DFT results

r²SCAN+rVV10 run on rhombohedral Co20TaSe42 (space group R-3) finished: V/N = 18.1 Å³ per atom
PBEsol run on hexagonal Hf3GeB4 (space group P-6m2) finished: crystallographic density Dx = 11.36 g/cm3, energy relative to competing phases = 36 meV per atom, N(EF) = 0.19 per eV per atom
r2SCAN run on orthorhombic Tl2Ca2O5 (130) (space group Cmc2_1) finished: surface energy σ = 0.67 J m-2
r2SCAN run on fcc protactinium, no spin finished: V/N = 25.1 Å³ per atom; vs experimental value: Pa (I4/mmm): volume = 24.94 Å³/atom (diffraction)
r2SCAN run on orthorhombic La15ReO16Se4S8 (space group Pmm2) finished: highest magnetic moment on any atom = 1.73 μB, μ0M = 0.00 T, FM stabilisation energy against the most favourable competing order = -2 meV per magnetic atom
r2SCAN run on monoclinic NaSc8(NH)(NH2)3F20 (space group Pm) finished: G-modulus = 31 GPa, elastic modulus = 71 GPa
r²SCAN+rVV10 run on cubic RaZrO3 (space group Pm-3m), face: (0 0 1) finished: surface energy of the most stable (001) termination = 0.84 J m-2
PBEsol run on rhombohedral Ti8C3N4 (space group R-3m) finished: calculated band gap = 0.00 eV
RPBE run on La2IrSi3 (space group Fmmm), (111) surface finished: E_ads of OH (RPBE) = -1.11 eV
r²SCAN+U run on V2SiO5 (space group P-1) finished: magnetic moment per atom = 0.00 μB/atom
HSE06 run on orthorhombic In(CN2)F (space group Cmmm) finished: calculated band gap = 2.23 eV
r²SCAN+rVV10 run on trigonal BiMgSbO6 (space group P321) finished: calculated band gap = 1.28 eV